Computed values

r2SCAN meta-GGA gives AgCuAl2Se4 (I-4) a formation enthalpy of -0.74 eV per atom.
TM gives Nb4B2SnS (P-6m2) an atomic volume of 15.1 Å3/atom.
HSE06 hybrid DFT gives Y4AsP2Se (P2/m) an elastic-constant Debye temperature T_D of 399.6 K.
PBEsol+DMFT predicts that TiGe2C3 (P6_3mc) has a largest long-lived d-shell local moment in the paramagnetic state of 0.000 μ_B and a largest instantaneous d-shell magnetic moment of 1.453 μ_B.
DFT (PBEsol) predicts that CdInAsS (R3m) (+0.75% uniaxial strain along [0001]) has an atomic volume of 26.6 Å3/atom.
r2SCAN-L predicts that PtAl4 (R-3m) (in the NiAl4 lattice) has a N(E) within ~0.2 eV of E_F of 0.357 states/eV per atom.
DFT (PBEsol) gives Si6CSn2Ge3 (C2) (+0.8% biaxial strain in the (001) plane) an energy relative to the unstrained structure of 1.320 meV/atom and an average in-plane stress (tensile positive) of 1.279 GPa.
DFT-LDA predicts that ordered Si0.5Ge0.125Sn0.375 (P2) (uniaxially strained by +1.2% along [001]) has a N(E) within ~0.2 eV of E_F of 0.037 states/eV per atom.
HSE06+D3(BJ) predicts that IBr3Cl4 (Pm) has a Hill-averaged shear modulus G_H of 3.80 GPa, an aggregate Young's modulus Y (VRH) of 9.84 GPa, a largest normal-mode wavenumber at the simulation cell's Brillouin-zone center of 407.3 1/cm, an E_mix (ref. ICl and BrCl, both Cm) of 11.26 meV/atom and a ν_H of 0.296.
WC predicts that CaZn2Si2 (I4/mmm) has a N(E) within ~0.2 eV of E_F of 0.212 states/eV per atom.
HSE06 hybrid DFT predicts that NbCoNiAl (F-43m) (uniaxially strained by +2% along [111]) has a calculated band gap of 0.00 eV.
HSE06 hybrid DFT predicts that Sc2PdAg (P4/mmm) has a bulk modulus of 97 GPa.
r2SCAN meta-GGA predicts that Y2In2S (R-3m) (-1% biaxial strain in the (0001) plane) has an atomic volume of 26.2 Å3/atom.
DFT (PBEsol) predicts that hcp Zn (P6_3/mmc) (relaxed from Cmcm) has a bulk resistivity × MFP, basal plane of 10.27 10⁻¹⁶ Ω m², a ρ_0 × λ (∥ c) of 7.378 10⁻¹⁶ Ω m² and an energy with respect to the hexagonal close-packed structure of 0.00 meV/atom.
PBEsol+DMFT gives Hf2V2N3 (Imm2) a largest long-lived d-shell local moment in the paramagnetic state of 0.835 μ_B, a largest instantaneous d-shell magnetic moment of 1.979 μ_B and a quasiparticle mass enhancement 1/Z of 1.855.
vdW-DF3-opt1 predicts that YZr3Co6Al2 (R3m) has a N(E) within ~0.4 eV of E_F of 1.041 states/eV per atom and an E_mix (ref. Zr2Co3Al and Y2Co3Al, both R-3m) of 18.39 meV/atom.
mBEEF predicts that ScGe2 (Cmcm) has an atomic volume of 18.2 Å3/atom.
DFT (PBEsol) gives Eu2Ag6AlGa3 (P-6m2) a formation enthalpy of -0.28 eV per atom.
HSE06 hybrid DFT predicts that NaRhF6 (R-3) has a maximum local spin moment of 1.187 μ_B.
DFT (PBEsol) predicts that SrTiPt2Sn (I-4m2) has an atomic volume of 21.1 Å3/atom.
HSE06 hybrid DFT predicts that CdAl2Se4 (I-42m) (in the CuAl2Se4 lattice) has a calculated minimum direct energy gap of 2.997 eV. As measured, unstrained CdAl2Se4 (I-4) has a band gap of 3.07 eV (single crystal, 85 K, transmittance and reflectance).
HSE06 hybrid DFT gives AlIn3P3Sb (Pm) (uniaxially strained by -2.4% along [100]) a calculated band gap of 1.01 eV.
DFT (PBEsol) predicts that HfTi2InC (P4/mmm) has a bulk modulus of 157 GPa.
HSE12 gives NbOsSb (F-43m) a lowest zone-center optical phonon frequency (negative if imaginary) of 199.6 1/cm.